compound; space group; case; observed; theory; volume per atom [Å³/atom]
TbPd2Ge2; I4/mmm; -; -; r²SCAN; 18
SbN; Cmc21; no spin; -; r2SCAN+rVV10; 18
Ge(TeO3)2; P21/c; -; volume 14.81 Å³/atom (293 K, diffraction); HSE06+D3; 14
Cu3AsTe4; I-42m; -; -; r2SCAN+rVV10; 26
GeSiO4; P3_121; -; -; r²SCAN; 13
NaFeSnO4; Pmc2_1; -; -; HSE; 11
SrAl2Sb2O7; R32; -; -; r²SCAN; 16
Y7In3N2; I4/mmm; -; -; r2SCAN+rVV10; 24